First-principles data

Within HSE06, TlCaF3 (space group R-3, no. 148) (remark: without LO-TO splitting) is found to have a highest Γ-point phonon frequency of 356 cm⁻¹.
Within r2SCAN, FeSi4P4 (space group P1, no. 1) (remark: without LO-TO splitting) is found to have a highest Γ-point phonon frequency of 524 cm⁻¹.
lead chlorofluoride (PbClF) (space group F-43m, no. 216) was studied in PBEsol (remark: without LO-TO splitting), where its highest Γ-point phonon frequency equals 200 cm⁻¹.
Within r2SCAN+rVV10, Ge3SiAs4Se4 (space group Pnn2, no. 34) (remark: without LO-TO splitting) is found to have a highest Γ-point phonon frequency of 440 cm⁻¹.
Within r2SCAN, LiMgH3 (space group Pna2_1, no. 33) (remark: without LO-TO splitting) is found to have a highest Γ-point phonon frequency of 1437 cm⁻¹.
CuAsCl (space group P-3m1) was studied in r2SCAN (remark: without LO-TO splitting), where its highest Γ-point phonon frequency equals 332 cm⁻¹.
Within r2SCAN+rVV10, Cd3I4Br2 (space group Pmmn, no. 59) (remark: without LO-TO splitting) is found to have a highest Γ-point phonon frequency of 154 cm⁻¹.
Within r2SCAN+rVV10, thallium tungstate (Tl2WO4) (space group P-3m1, no. 164) (remark: without LO-TO splitting) is found to have a highest Γ-point phonon frequency of 948 cm⁻¹.
La4O4SeS (space group P-3m1) was studied in r2SCAN (remark: without LO-TO splitting), where its highest Γ-point phonon frequency equals 523 cm⁻¹.
potassium tetraiodopalladate (K2PdI4) (space group P4/mmm, no. 123) was studied in r2SCAN+rVV10 (remark: without LO-TO splitting), where its highest Γ-point phonon frequency equals 206 cm⁻¹.
KTl2AlF6 (space group Fm-3m, no. 225) was studied in r2SCAN (remark: without LO-TO splitting), where its highest Γ-point phonon frequency equals 578 cm⁻¹.
SrLu2Al2O7 (space group Ima2, no. 46) was studied in r2SCAN (remark: without LO-TO splitting), where its highest Γ-point phonon frequency equals 829 cm⁻¹.
Within r2SCAN, antifluorite lithium oxide (remark: without LO-TO splitting) is found to have a highest Γ-point phonon frequency of 546 cm⁻¹. When it is measured, the highest zone-centre phonon is 520 cm⁻¹ (antifluorite, powder, Raman spectroscopy).
Within r2SCAN, KTlSe (space group P4/nmm, no. 129) (remark: without LO-TO splitting) is found to have a highest Γ-point phonon frequency of 158 cm⁻¹.
Within r2SCAN, phe-beryllium phosphorus nitride (remark: without LO-TO splitting) is found to have a highest Γ-point phonon frequency of 1190 cm⁻¹.
Within r2SCAN, Sr3O(O2)2 (space group I4/mmm, no. 139) (remark: without LO-TO splitting) is found to have a highest Γ-point phonon frequency of 959 cm⁻¹.
Within r2SCAN, palmierite-type Ba3Nb2O8 (remark: without LO-TO splitting) is found to have a highest Γ-point phonon frequency of 856 cm⁻¹.
Ba2PdZrO6 (space group Fm-3m) was studied in r2SCAN (remark: without LO-TO splitting), where its highest Γ-point phonon frequency equals 749 cm⁻¹.
HgZnSiTe4 (space group I-4, no. 82) was studied in r2SCAN+rVV10 (remark: without LO-TO splitting), where its highest Γ-point phonon frequency equals 359 cm⁻¹.
BaLa2ZnO5 (space group I4/mcm) was studied in PBEsol (remark: without LO-TO splitting), where its highest Γ-point phonon frequency equals 618 cm⁻¹.
ScClF2 (space group P4/mmm, no. 123) was studied in r2SCAN (remark: without LO-TO splitting), where its highest Γ-point phonon frequency equals 452 cm⁻¹.
Within r2SCAN+rVV10, LuTeI (space group P3m1) (remark: without LO-TO splitting) is found to have a highest Γ-point phonon frequency of 161 cm⁻¹.
NaGeNbO5 (space group P2_1/c, no. 14) was studied in r2SCAN+rVV10 (remark: without LO-TO splitting), where its highest Γ-point phonon frequency equals 947 cm⁻¹.
Within r2SCAN, Li2CuAs (space group F-43m) (remark: without LO-TO splitting) is found to have a highest Γ-point phonon frequency of 401 cm⁻¹.
palladium thiophosphate (Pd3P2S8) (space group P-3m1, no. 164) was studied in r2SCAN+rVV10 (remark: without LO-TO splitting), where its highest Γ-point phonon frequency equals 717 cm⁻¹. As measured, Pd3P2S8 (P-3m1) has a highest zone-centre phonon of 720 cm⁻¹ (Raman).
Within HSE06, BN (space group R3m) (remark: without LO-TO splitting) is found to have a highest Γ-point phonon frequency of 1396 cm⁻¹. As measured, BN (hexagonal, P63/mmc) has a highest zone-centre phonon of 1370 cm⁻¹ (Lorentz oscillator parameters from literature infrared data).
Within r2SCAN, KAg2As (space group I4/mmm) (remark: without LO-TO splitting) is found to have a highest Γ-point phonon frequency of 231 cm⁻¹.
Within r2SCAN+rVV10, CsCuO (space group Cmcm) (remark: without LO-TO splitting) is found to have a highest Γ-point phonon frequency of 633 cm⁻¹.
InMoO4 (space group C2/m, no. 12) was studied in r2SCAN+rVV10 (remark: without LO-TO splitting), where its highest Γ-point phonon frequency equals 822 cm⁻¹.
Within r2SCAN, SrCd(SeCN)4 (space group P-1, no. 2) (remark: without LO-TO splitting) is found to have a highest Γ-point phonon frequency of 2158 cm⁻¹.
Within r2SCAN+rVV10, Cs2ZrSnTe4 (space group C2/c, no. 15) (remark: without LO-TO splitting) is found to have a highest Γ-point phonon frequency of 188 cm⁻¹.
KLi3Se2 (space group C2/m, no. 12) was studied in r2SCAN+rVV10 (remark: without LO-TO splitting), where its highest Γ-point phonon frequency equals 506 cm⁻¹.